Compound; Space group; Functional; V/N [Å³/atom]; measured
Fe3Sn4; C2/m; DFT (r2SCAN); 19.1; -
Fe3Al13; R3c; DFT (r2SCAN); 14.3; -
LaNi₄In₆ intermetallic; I-42m; DFT (r2SCAN); 19.6; -
CsSrLaF6; I4mm; PBE0; 19.1; -
X2-scandium monosilicate; -; r2SCAN+rVV10; 11.6; -
Zr₅GaSb₃ (zirconium gallium antimonide); P6₃/mcm; DFT (r2SCAN); 21.1; -
Ti₅Ge₂Sb₂; Cmce; DFT (r2SCAN); 18.0; -
ZnInAlO4; Cmcm; DFT (r2SCAN); 11.5; -
CsCuZrS3; Cmcm; hybrid DFT (HSE06); 24.2; -
KPt₂ intermetallic; Fd-3m; DFT (r2SCAN); 19.4; -
Rb₃YF₆ (rubidium yttrium fluoride); P2₁/c; r2SCAN0; 20.6; Rb3YF6 (I4/mmm): volume 20.16 Å³/atom (diffraction)
Ti3SnO8; Cmmm; DFT (r2SCAN); 10.8; -
ferroelectric strontium bismuth niobium oxide; -; HSEsol; 13.5; volume 13.53 Å³/atom (diffraction)
LiScSi₂ (lithium scandium silicide); Cmcm; DFT (r2SCAN); 17.5; -
AgMg₂InS₄ (silver magnesium indium sulfide); Pmn2₁; r2SCAN+rVV10; 23.4; -
Tl₂HgSiSe₄; I-42m; r2SCANh; 27.6; -
Cu₆SnWSe₈ (copper tin tungsten selenide); F-43m; DFT (r2SCAN); 22.5; -
CaAs₂P; P-1; r2SCAN+rVV10; 22.0; -
GeS (germanium(II) sulfide); Cmcm; r2SCAN+D4; 24.2; GeS (Pnma): volume 20.48 Å³/atom (diffraction)
Pr₂CF₂; P-3m1; HSE06+D3; 16.9; -
MnFe4Ga; P3m1; DFT (r2SCAN); 12.0; -
Sc4Cr2O9; P-3c1; DFT (r2SCAN); 11.0; -
Ho2Al3Si2; C2/m; DFT (r2SCAN); 18.7; volume 18.62 Å³/atom (diffraction)
MgSn(BO₃)₂; R-3; hybrid DFT (HSE06); 9.6; volume 9.55 Å³/atom (diffraction)